Calculated properties

Compound	Symmetry	Functional	Remark	Result	measured
VCr3Ni3	#11	DFT (r2SCAN)	the magnetic order is undecided	largest atomic magnetic moment 2.60 μ_B; saturation magnetic polarisation Js 0.16 T; magnitude of the spin polarisation P at the Fermi energy 14 %	-
EuTa2S6	#139	DFT (r2SCAN)	the magnetic order is undecided	largest atomic magnetic moment 6.65 μ_B; saturation magnetic polarisation Js 0.33 T; magnitude of the spin polarisation P at the Fermi energy 74 %; energy of the lowest non-ferromagnetic order relative to the ferromagnetic state 0.0 meV per magnetic atom	-
CrVO4-type VPO4	Cmcm	r2SCAN+U	-	largest atomic magnetic moment 1.52 μ_B; saturation magnetic polarisation Js 0.00 T; energy of the lowest non-ferromagnetic order relative to the ferromagnetic state -22 meV per magnetic atom	ordered moment 0.8 μB (for V, at 2 K, by neutron diffraction, on a powder)
Cu2FeAlO5	P-1	r2SCAN+U	-	largest atomic magnetic moment 3.99 μ_B; saturation magnetic polarisation Js 0.00 T; energy of the lowest non-ferromagnetic order relative to the ferromagnetic state -67 meV per magnetic atom	-
SrCrF4	#140	r2SCAN+U	the magnetic order is undecided	largest atomic magnetic moment 3.07 μ_B; saturation magnetic polarisation Js 0.53 T; energy of the lowest non-ferromagnetic order relative to the ferromagnetic state 0.0 meV per magnetic atom	-
TcO2	#136	DFT (r2SCAN)	-	largest atomic magnetic moment 1.58 μ_B; saturation magnetic polarisation Js 0.00 T; energy of the lowest non-ferromagnetic order relative to the ferromagnetic state -222 meV per magnetic atom	-
ZrMnP2S	C2/m	r2SCAN+rVV10	-	largest atomic magnetic moment 2.53 μ_B; saturation magnetic polarisation Js 0.00 T; magnitude of the spin polarisation P at the Fermi energy 0.00 %; energy of the lowest non-ferromagnetic order relative to the ferromagnetic state -22 meV per magnetic atom	-
Ti4Si	Pbcm	DFT (r2SCAN)	the magnetic order is undecided	largest atomic magnetic moment 0.45 μ_B; saturation magnetic polarisation Js 0.00 T; magnitude of the spin polarisation P at the Fermi energy 0.00 %	-
Ca2Ru2O7	#46	DFT (r2SCAN)	-	largest atomic magnetic moment 1.49 μ_B; saturation magnetic polarisation Js 0.00 T; energy of the lowest non-ferromagnetic order relative to the ferromagnetic state -125 meV per magnetic atom	-
Ni9Ge	#123	DFT (r2SCAN)	the magnetic order is undecided	largest atomic magnetic moment 0.85 μ_B; saturation magnetic polarisation Js 0.51 T; magnitude of the spin polarisation P at the Fermi energy 67 %; energy of the lowest non-ferromagnetic order relative to the ferromagnetic state 0.0 meV per magnetic atom	-
Na3Cu3O4	#12	r2SCAN+U	-	largest atomic magnetic moment 0.63 μ_B; saturation magnetic polarisation Js 0.00 T; energy of the lowest non-ferromagnetic order relative to the ferromagnetic state -3 meV per magnetic atom	-
VCu2Zn	#129	DFT (r2SCAN)	-	largest atomic magnetic moment 1.60 μ_B; saturation magnetic polarisation Js 0.00 T; magnitude of the spin polarisation P at the Fermi energy 0.00 %	-
Cu2CoSe3	#8	r2SCAN+rVV10	the magnetic order is undecided	largest atomic magnetic moment 2.11 μ_B; saturation magnetic polarisation Js 0.00 T; magnitude of the spin polarisation P at the Fermi energy 1 %; energy of the lowest non-ferromagnetic order relative to the ferromagnetic state -26 meV per magnetic atom	-
MoCrRh6	P-6m2	DFT (r2SCAN)	-	largest atomic magnetic moment 2.64 μ_B; saturation magnetic polarisation Js 0.00 T; magnitude of the spin polarisation P at the Fermi energy 0.00 %; energy of the lowest non-ferromagnetic order relative to the ferromagnetic state -70 meV per magnetic atom	-
Hg3IrO6	R-3c	DFT (r2SCAN)	-	largest atomic magnetic moment 1.02 μ_B; saturation magnetic polarisation Js 0.00 T; energy of the lowest non-ferromagnetic order relative to the ferromagnetic state -79 meV per magnetic atom	-
Tl2NiF6	#216	DFT (r2SCAN)	-	largest atomic magnetic moment 1.68 μ_B; saturation magnetic polarisation Js 0.00 T; energy of the lowest non-ferromagnetic order relative to the ferromagnetic state -27.8 meV per magnetic atom	-
Al2RuO5	P21/c	DFT (r2SCAN)	-	largest atomic magnetic moment 0.85 μ_B; saturation magnetic polarisation Js 0.00 T; magnitude of the spin polarisation P at the Fermi energy 0.00 %; energy of the lowest non-ferromagnetic order relative to the ferromagnetic state -50 meV per magnetic atom	-
La4Co4Tl	#36	DFT (r2SCAN)	the magnetic order is undecided	largest atomic magnetic moment 1.66 μ_B; saturation magnetic polarisation Js 0.00 T; magnitude of the spin polarisation P at the Fermi energy 0.00 %; energy of the lowest non-ferromagnetic order relative to the ferromagnetic state -2 meV per magnetic atom	-
Ni3Pd4Cu	#99	DFT (r2SCAN)	the magnetic order is undecided	largest atomic magnetic moment 0.93 μ_B; saturation magnetic polarisation Js 0.35 T; magnitude of the spin polarisation P at the Fermi energy 45 %; energy of the lowest non-ferromagnetic order relative to the ferromagnetic state 0.0 meV per magnetic atom	-
HfTi7	P63/mmc	DFT (r2SCAN)	the magnetic order is undecided	largest atomic magnetic moment 0.61 μ_B; saturation magnetic polarisation Js 0.01 T; magnitude of the spin polarisation P at the Fermi energy 6 %; energy of the lowest non-ferromagnetic order relative to the ferromagnetic state -3 meV per magnetic atom	-
Ni3(AsO4)2	#166	r2SCAN+U	-	largest atomic magnetic moment 1.71 μ_B; saturation magnetic polarisation Js 0.00 T; energy of the lowest non-ferromagnetic order relative to the ferromagnetic state -7 meV per magnetic atom	-
Ba2Mn2O5	#141	DFT (r2SCAN)	-	largest atomic magnetic moment 3.06 μ_B; saturation magnetic polarisation Js 0.00 T; energy of the lowest non-ferromagnetic order relative to the ferromagnetic state -153.8 meV per magnetic atom	-
CoF3	#65	r2SCAN+U	-	largest atomic magnetic moment 3.13 μ_B; saturation magnetic polarisation Js 0.00 T; energy of the lowest non-ferromagnetic order relative to the ferromagnetic state -240 meV per magnetic atom	CoF3 (rhombohedral VF3 type, R-3c): ordered moment 4.4 μB (for Co, neutron diffraction)
Fe2O(O2)2	Imm2	r2SCAN+U	-	largest atomic magnetic moment 3.56 μ_B; saturation magnetic polarisation Js 0.00 T; energy of the lowest non-ferromagnetic order relative to the ferromagnetic state -249 meV per magnetic atom	-
Mn2CoSi3	#143	DFT (r2SCAN)	the magnetic order is undecided	largest atomic magnetic moment 2.33 μ_B	-
CuCoCr2Te6	#25	r2SCAN+rVV10	the magnetic order is undecided	largest atomic magnetic moment 3.06 μ_B; saturation magnetic polarisation Js 0.26 T; magnitude of the spin polarisation P at the Fermi energy 21 %; energy of the lowest non-ferromagnetic order relative to the ferromagnetic state 0.0 meV per magnetic atom	-
GdAl22O34	#2	DFT (r2SCAN)	-	largest atomic magnetic moment 7.13 μ_B; saturation magnetic polarisation Js 0.00 T; energy of the lowest non-ferromagnetic order relative to the ferromagnetic state -28 meV per magnetic atom	-
CoAlB	#47	DFT (r2SCAN)	-	largest atomic magnetic moment 0.71 μ_B; saturation magnetic polarisation Js 0.00 T; magnitude of the spin polarisation P at the Fermi energy 0.00 %; energy of the lowest non-ferromagnetic order relative to the ferromagnetic state -12 meV per magnetic atom	-
LiY4Co3C4	Fmmm	DFT (r2SCAN)	-	largest atomic magnetic moment 1.60 μ_B; saturation magnetic polarisation Js 0.00 T; magnitude of the spin polarisation P at the Fermi energy 0.00 %; energy of the lowest non-ferromagnetic order relative to the ferromagnetic state -64 meV per magnetic atom	-
W2Mo2Mn	P4/nmm	DFT (r2SCAN)	-	largest atomic magnetic moment 3.90 μ_B; saturation magnetic polarisation Js 0.00 T; magnitude of the spin polarisation P at the Fermi energy 0.00 %	-
Ir2SiO7	#17	r2SCAN+rVV10	the magnetic order is undecided	largest atomic magnetic moment 0.16 μ_B; saturation magnetic polarisation Js 0.02 T; magnitude of the spin polarisation P at the Fermi energy 18 %; energy of the lowest non-ferromagnetic order relative to the ferromagnetic state 0.0 meV per magnetic atom	-
Ba4Fe5Ga3O16	#1	hybrid DFT (HSE06)	-	largest atomic magnetic moment 3.76 μ_B; saturation magnetic polarisation Js 0.13 T; energy of the lowest non-ferromagnetic order relative to the ferromagnetic state -216 meV per magnetic atom	-